crystal, symmetry, system, method, remark, electron affinity [eV], experiment
GaAgBr₄, C2/m, "two-dimensional crystal, number of layers: 2", DFT-LDA, -, 5.15, -
SnGe, F4̄3m, "(110)-oriented surface, slab thickness 8.8 Å, H-passivated", GGA-PBEsol, -, 3.94, -
CaCd2As2, P-3m1, "(11-20) surface, 6.6 Å film", WC, -, 3.99, -
Ga₅PAs₂Sb₂, R3m, "(112̄0)-oriented surface, film thickness 6.2 Å", GGA-PBEsol, -, 4.81, -
chalcopyrite CdGeAs₂, -, "(110)-oriented surface, film thickness 6.4 Å", HSE, -, 4.50, -
rock-salt SnSe, Fm3̄m, "(001)-oriented surface, film thickness 6.0 Å", GGA-PBEsol, -, 3.57, "SnSe (orthorhombic (GeS-type, Pnma)): electron affinity = 4.03 eV ((100) face, photoemission plus optical absorption)"
Mo₂WS₆, Cm, "two-dimensional crystal, number of layers: 2", GGA-PBE, doubtful, 4.21, -
cotunnite-type CaF₂, -, "(010)-oriented surface, film thickness 5.3 Å", r²SCAN, -, 1.03, -
BeLiAs, P4/nmm, "(001)-oriented surface, film thickness 12.1 Å", DFT-LDA, -, 2.31, -
Mo₂S₃Se, Cm, "two-dimensional crystal, 1-layer", DFT-LDA, doubtful, 4.39, -
AlB2P3, Cmc21, "(110) surface, 15.5 Å film", PBE0@PBE, -, 3.48, -
tetragonal HfSrO₃, I4/mcm, "(100)-oriented surface, film thickness 11.4 Å", GGA-PBEsol, -, 2.17, -
TiSiC₂, P3m1, "(112̄0)-oriented surface, film thickness 8.1 Å", HSE, -, 2.95, -
fluorite-type BaCl₂, -, "(111)-oriented surface, film thickness 8.5 Å", PBE0@PBE, -, 1.17, -
MgZnO2, R-3m, "(10-10) surface, 3.5 Å film", PBE+D3(BJ), -, 4.07, -
RbSbF₆, R3̄, "(112̄0)-oriented surface, film thickness 11.6 Å", DFT-LDA, -, 4.94, -
scheelite ZrGeO₄, -, "(001)-oriented surface, film thickness 10.5 Å", GGA-PBEsol, -, 3.64, -
BiSbTe3, R3m, "sheet, 2 layers", HSE, doubtful, 4.25, -
In₃PAsSb, P3m1, "(112̄0)-oriented surface, film thickness 6.5 Å", PBE+D3(BJ), -, 4.42, -
SnZnAsP, Cc, "(010)-oriented surface, film thickness 8.1 Å", WC, -, 4.35, -
CdCsBr₃, P6₃/mmc, "(101̄0)-oriented surface, film thickness 19.8 Å", r2SCAN+D4, -, 2.42, -
Rh₂O₃, R3̄c, "(0001)-oriented surface, film thickness 9.3 Å", GGA-PBE, -, 4.52, -
1T-HfS2, P-3m1, "sheet, 4 layers", PBE0@PBE, -, 4.56, -
As₂S₃, -, two-dimensional crystal, HSE, -, 3.40, -